crystal, space group, expt., functional, remark, energy of formation [eV/atom]
GeInNaS₄, "I4̄, No. 82", -, PET-OMAD-S+D3(BJ) (machine-learned potential), -, -0.7
Cr₇V, "I4/mmm, No. 139", -, DFT-HSE06, doubtful: the reference from which the result counts may be unsound, 0.9
Al₂InO₆Y, "Cm, No. 8", -, DFT-PBEsol, -, -2.7
HfS₆SnZr, "R3̄, No. 148", -, SOGGA11, doubtful: it includes the strain energy of another functional's geometry, -1.1
FeIr₂W, "P4/mmm, No. 123", -, MACE-MPA-0 (machine-learned potential), -, -0.2
AgPdSn, F-43m, -, RPA@r2SCAN, -, -0.2
Ba2Al7Sn, P-4m2, -, DFT-PBEsol, -, -0.3
bismuth monotelluride, "F4̄3m, No. 216", "BiTe (P-3m1): formation enthalpy -34 kJ/mol (298 K, EMF of concentration cells)", PET-OMAD-S (machine-learned potential), -, 0.3
Ru4AgGa5, P4/mmm, -, PET-MAD-S 1.6 (machine-learned potential), -, -0.3
NiAuSn4, P4/mmm, -, DFT-r2SCAN, -, -0.1
CsDySe₂, "R3̄m, No. 166", -, MACE-MPA-0 (machine-learned potential), -, -1.7
SSeSnZn, "P6₃mc, No. 186", -, MACE-MPA-0 (machine-learned potential), -, -0.5
CuHfO₃, "R3̄, No. 148", -, DFT-PBEsol, -, -2.2
AlNi₂Ti, "P4/mmm, No. 123", -, DFT (LDA), -, -0.5
C₄HfV₂W, "C2/m, No. 12", -, DFT-HSE06, -, -0.4
titanium trisulfide, "Cmcm, No. 63", -, r2SCAN+D3(BJ), -, -1.2
TiZrAl4, F-43m, -, DFT-r2SCAN, -, -0.5
C₄SiTiW₂, "P3m1, No. 156", -, SCAN, -, 0.2
CdCl₆Sn, "R3̄, No. 148", -, SevenNet-0+D3(BJ) (machine-learned potential), -, -1.1
Al₃CuRh, "I4mm, No. 107", -, DFT-PBEsol, -, -0.5
AlB₅N₃P₃, "Amm2, No. 38", -, DFT-HSE06, doubtful: it includes the strain energy of another functional's geometry, -0.2
TiTe2, P63/mmc, TiTe2 (P-3m1): formation enthalpy -50.9 kcal/mol, PET-OMat-S (machine-learned potential), doubtful: it includes the strain energy of another functional's geometry, -0.6
AlNNb, "P4/nmm, No. 129", -, DFT-PBEsol, -, -0.7
N₂TeZr₂, "P6₃/mmc, No. 194", -, SCAN+rVV10, doubtful: it includes the strain energy of another functional's geometry, -1.7
BeAg2F4, I-42m, -, SCAN, -, -2.1
Cd₅GaMn₂, "Pbam, No. 55", -, r2SCAN+rVV10, -, 0.0
Ge₅Ti₄V₂, "Ibam, No. 72", -, r2SCAN+rVV10, doubtful: it includes the strain energy of another functional's geometry, -0.7
Cd₃Pu, "Pm3̄m, No. 221", -, PET-OMat-S (machine-learned potential), not the ground state, 0.0
GaIY, "P3̄m1, No. 164", -, rev-vdW-DF2, -, -1.2
Nb3Ta2Mo4, P-3m1, -, DFT-HSE06, -, -0.2
K6Bi2SC4O16, Fd-3, -, DFT-r2SCAN, -, -1.6
ordered Mg₀.₂Zn₀.₈S₀.₆Se₀.₄, "Imm2, No. 44", -, WC, doubtful: it includes the strain energy of another functional's geometry, -0.8